[HSE06] ScTl5S4 (space group C2/m, #12), ultrathin sheet, 1 layer (remark: doubtful: it includes the strain energy of another functional's geometry): formation enthalpy = -0.80 eV atom⁻¹
[PET-MAD-S 1.6 (machine-learned potential)] Nb5SiAs2 (space group I4/mcm): bulk modulus B = 167 GPa
[r²SCAN] RbNa2AuO2 (space group Pnnm), (010) surface, 10.1 Å film: conduction band minimum below the vacuum level = 0.78 eV
[r²SCAN] tin monosulfide (110) surface (space group P4/nmm, #129), 8.8 Å film: computed minimum vertical band gap = 0.928 eV; vs lab value: bulk SnS (alpha-SnS, orthorhombic Pnma): smallest direct gap 1.39 eV (single crystal, 27 K, spectroscopic ellipsometry)
[r2SCAN+rVV10] CoPt2Cu4 (100) surface (space group Immm, #71), 5.3 Å film: density of states within about 0.2 eV of the Fermi energy = 0.441 states/eV per atom, DOS spin polarization near EF = -21.92 %, largest single-site spin moment (m_max) = 2.261 Bohr magnetons
[r²SCAN] ScCu4Ga3O8 (space group P2/m), Al substituting for Ga (site 3 of 3), 1 in 6: energy of substitution = -2.87 eV
[PBEsol+DMFT] KCr5S8 (space group C2/m, #12), neutral point defect V_S (site 2 of 4), 28-atom cell (remark: not the ground state): largest long-lived d-shell local moment in the paramagnetic state = 3.316 Bohr magnetons, maximum instantaneous local moment of a d shell = 3.524 Bohr magnetons
[HISS] molybdenum disilicide (001) surface (space group Pnma, #62), 8.4 Å film: density of states within about 0.2 eV of the Fermi energy = 0.155 states/eV per atom
[HSE06] ScSnTe (space group P4/nmm, #129): computed band gap = 0.00 eV
[PBEsol] UMn4P2 (001) surface (space group P42/mnm, #136), 3.6 Å film (remark: doubtful): total magnetic moment per atom = 0.52 μ_B/atom
[r2SCAN+rVV10] Ge3Te4 (space group R-3m, #166), ultrathin sheet, 2 layers: computed band gap = 0.00 eV
[r²SCAN] Mg2ScBiO6 (space group R3, #146), point defect Y_Sc, 1 in 7: a = 5.311 angstrom, c lattice constant = 14.27 angstrom, average nearest-neighbor distance at the 6-coordinate dopant site = 2.244 angstrom, volume change per atom = 0.858 %
[PBEsol] Rb2CaMgSb2 (space group P-4m2, #115), neutral point defect V_Ca, 24-atom cell, from the pure elements (remark: doubtful): formation enthalpy = 3.65 eV
[PBEsol] CoPt2Ni (space group Pmm2, #25): minimum optical phonon frequency ω_min at the Γ point (imaginary modes negative) = 101.2 cm^-1
[PBEsol+U] La2FeAlO6 (space group C2/m): largest single-site spin moment (m_max) = 4.280 Bohr magnetons
[r²SCAN] ordered Ga0.2Al0.8Sb (space group I-4, #82), neutral point defect Ga_Al, 30-atom cell, from the pure elements (remark: doubtful: it includes the strain energy of another functional's geometry): formation enthalpy = 0.06 eV